First-principles data

According to DFT (LDA), TaIrRhZn in I-4m2 (-0.75% uniaxial strain along [001]) has a computed bandgap energy of 0.00 eV.
At the hybrid DFT (HSE06) level, SrCaS2 (strontium calcium sulfide) in R-3m, #166 shows a computed bandgap energy of 3.41 eV.
According to hybrid DFT (HSE06), RuAuF6 (ruthenium gold fluoride) in R-3, #148 (remark: not the ground state) has a computed bandgap energy of 1.84 eV.
According to DFT (LDA), GaAl4N5 (gallium aluminum nitride) in I-4, #82 has a computed bandgap energy of 3.29 eV.
According to hybrid DFT (HSE06), KAuC2 (potassium gold carbide) in P4/mmm, #123 has a computed bandgap energy of 2.86 eV.
According to hybrid DFT (HSE06), Al3PAsSb in C2221, #20 (at 3 gigapascals) has a computed bandgap energy of 1.79 eV.
At the DFT-PBEsol level, RbKPtF6 (rubidium potassium platinum fluoride) in P312, #149 shows a computed bandgap energy of 2.78 eV.
According to CAM-B3LYP, trirutile Bi2MgO6 has a computed bandgap energy of 4.01 eV. As measured, Bi2MgO6 (P42/mnm) has a band gap of 1.66 eV (trirutile, powder, UV-Vis diffuse reflectance).
According to DFT (r2SCAN), L21 SnCo2Mn (+1.12% shear deformation between [110] and [001]) has a computed bandgap energy of 0.00 eV.
At the BEEF-vdW level, HfTaNbC3 (hafnium tantalum niobium carbide) in Imm2, #44 (uniaxial strain ∥ [100]: -1%) shows a computed bandgap energy of 0.00 eV.
According to evGW@r2SCAN, In3TeS2 in C2/m, #12 has a computed bandgap energy of 1.83 eV.
At the SCAN+rVV10 level, Na2MgSnTe4 (sodium magnesium tin telluride) in P2/m, #10 shows a computed bandgap energy of 0.00 eV.